Simulation summary

G0W0@r²SCAN run on orthorhombic ZrSnO4 [Cmmm] finished: one-shot GW band gap = 4.40 eV
G0W0@r²SCAN run on rhombohedral AgTaWO6 [R3] finished: one-shot GW band gap = 3.30 eV
G0W0@r²SCAN run on Bi2SeS2 [Pnma] finished: one-shot GW band gap = 1.82 eV
G0W0@r²SCAN run on trigonal BaMg2Cl6 [P-31m] finished: one-shot GW band gap = 8.68 eV
G0W0@r²SCAN run on tetragonal Li2CdSiSe4 [I-4] finished: one-shot GW band gap = 4.11 eV
G0W0@r²SCAN run on InP finished: one-shot GW band gap = 1.45 eV; vs experimental value: band gap 1.35 eV (300 K)
G0W0@r²SCAN run on cubic GaAl7P8 [F-43m] finished: one-shot GW band gap = 2.59 eV
G0W0@r²SCAN run on Bi2O2Te [I4/mmm] finished: one-shot GW band gap = 0.50 eV
G0W0@r²SCAN run on monoclinic Li3TaO4 [P2/c] finished: one-shot GW band gap = 7.20 eV; vs experimental value: Li3TaO4 (alloy, Fm-3m): band gap 4.65 eV
G0W0@r²SCAN run on orthorhombic BaZn2O3 [Immm] finished: one-shot GW band gap = 3.48 eV
G0W0@r²SCAN run on K2TiSi3O9 [P63/m] finished: one-shot GW band gap = 6.47 eV
G0W0@r²SCAN run on cubic Mg3HgTe4 [P-43m], against: ZnTe finished: one-shot GW band gap = 2.49 eV
G0W0@r²SCAN run on Ag2InGaTe4 [I-4] finished: one-shot GW band gap = 1.17 eV; vs experimental value: AgGa0.5In0.5Te2 (alloy, I-42d): band gap 1.16 eV (film, 295 K, optical absorption edge)
G0W0@r²SCAN run on Y4TiSi2O9F6 [Cmcm] finished: one-shot GW band gap = 5.70 eV
G0W0@r²SCAN run on spinel Mg2GeO4 finished: one-shot GW band gap = 6.56 eV; vs experimental value: Mg2GeO4 (spinel, Fd-3m): optical gap 5.1 eV (film, spectroscopic ellipsometry)
G0W0@r²SCAN run on tetragonal K2HgO2 [I4/mmm] finished: one-shot GW band gap = 4.26 eV